DFT results

DFT (r2SCAN) run on Ir2HfIn (space group I4/mmm), (100) surface finished: surface energy = 2.18 J/m2
DFT (r2SCAN) run on α-cesium monoantimonide finished: formation energy = -0.62 eV/atom
DFT (r2SCAN) run on Mn2 P2 Pd1 V1 (space group Pmc2₁, no. 26) finished: density = 6.64 g/cm³, energy above competing phases = 80 meV/atom, cohesive energy = 4.27 eV/atom, states at Fermi level = 0.24 per eV per atom
hybrid DFT (HSE06) run on wurtzite lithium bromide (space group P6₃mc, no. 186) finished: theoretical band gap = 6.21 eV [experiment: LiBr (rock salt, Fm-3m): band gap 7.6 eV (mostly low-temperature values)]
DFT (r2SCAN) run on Li3 Sb4 V2 (space group P6₃/mmc, no. 194) finished: volume = 20.2 Å³/atom
DFT (r2SCAN) run on B4 Ca2 Co2 Rh3 (space group Fmmm, no. 69) finished: formation energy = -0.52 eV/atom
r2SCAN+U run on cobalt oxyfluoride (CoOF) (space group Pmn2₁, no. 31) finished: density = 4.97 g/cm³, energy above competing phases = 90 meV/atom
DFT (r2SCAN) run on La1 P1 S3 (space group Pna2₁, no. 33) finished: shear modulus = 17 GPa, Young's modulus = 46 GPa
DFT (r2SCAN) run on Al1 N3 Ti4 (space group P6₃/mmc, no. 194) finished: volume = 11.2 Å³/atom [experiment: volume 11.33 Å³/atom (diffraction)]
DFT (r2SCAN) run on N2 S1 Zr2 (space group P6₃/mmc, no. 194) finished: density = 5.52 g/cm³, energy above competing phases = -181 meV/atom, cohesive energy = 6.77 eV/atom
DFT (r2SCAN) run on Ti2Co3Sn2 (space group R3m), (11-20) surface finished: surface energy = 1.84 J/m2
r2SCAN with the coupling to phonons run on Mo1 N1 Zr1 (space group P4/nmm, no. 129) finished: Sommerfeld coefficient γ in r2SCAN = 4.38 mJ/(mol K²)
r2SCAN+rVV10 run on In1 Sb1 Se1 Zn1(11-23) slab (space group R3m, no. 160) finished: surface energy = 0.45 J/m2
DFT (r2SCAN) run on Mg7In5 (space group C2/m), (31-3) surface finished: surface energy = 0.54 J/m2
r2SCAN+rVV10 run on HgCd2Te2Se (space group Cmc21) finished: magnetic moment = 0.00 μB/atom
DFT (r2SCAN) run on FeCo8 (space group I4/mmm) finished: shear modulus = 109 GPa, Young's modulus = 277 GPa
DFT (r2SCAN) run on Mn1 Os1 (space group P-6m2, no. 187) finished: shear modulus = 107 GPa, Young's modulus = 275 GPa
DFT (r2SCAN) run on Nb1 Ti2 Tl1 (space group P4/mmm, no. 123) finished: shear modulus = 51 GPa, Young's modulus = 133 GPa
DFT (r2SCAN) run on half-Heusler TiRhSb (space group F-43m) finished: density = 7.96 g/cm³, energy above competing phases = -271 meV/atom, cohesive energy = 5.16 eV/atom
derived from diffusion Monte Carlo on cohesion (with LDA's fixed nodes) and from the RPA on formation and cohesion (on r2SCAN's orbitals) run on Al5 Sb3 Te3 (space group Pmm2, no. 25) finished: shortfall of the RPA's cohesive energy = 0.16 eV per atom
r2SCAN+rVV10 run on Ni3 Ti5 (space group R-3m, no. 166) finished: formation energy = -0.28 eV/atom
DFT (r2SCAN) run on LiCr2(PO4)3 (space group Cc), (11-1) surface finished: surface energy = 0.72 J/m2
r2SCAN+U run on Dy1 Na1 O6 Ti2(100) slab (space group Pmn2₁, no. 31) finished: surface energy = 1.32 J/m2
r2SCAN+rVV10 run on HZO (HfZrO₄) (space group P-1, no. 2) finished: magnetic moment = 0.00 μB/atom
DFT (r2SCAN) run on Mo15 S19 (space group P6₃/m, no. 176) finished: density = 4.81 g/cm³, energy above competing phases = 73 meV/atom, cohesive energy = 4.88 eV/atom, states at Fermi level = 0.52 per eV per atom
r2SCAN+U run on F6 Mn2 Sr1 (space group Pbcn, no. 60) finished: bulk modulus = 72 GPa
DFT (r2SCAN) run on Li2Sr2Nb3O10 (space group I4/mmm), (100) surface finished: work function = 2.36 eV
DFT (r2SCAN) run on As1 Co1 Mo1(100) slab (space group Pnma, no. 62) finished: surface energy = 1.62 J/m2
derived from the RPA on the spins' coupling (on r2SCAN+U's orbitals) run on perovskite neodymium chromite finished: lead of the best antiparallel order over parallel spins by the RPA = 50 meV per magnetic atom
r2SCAN+rVV10 run on Rb2AsCl5 (space group P21/c), (110) surface (remark: perhaps lowered by a distortion) finished: surface energy = 0.22 J/m2
DFT (r2SCAN) run on alpha-PbAlO(BO₃), (111) surface (remark: perhaps lowered by a distortion) finished: surface energy = 1.02 J/m2
DFT (r2SCAN) run on MgRh2P (space group Pnma), (110) surface finished: surface energy = 1.48 J/m2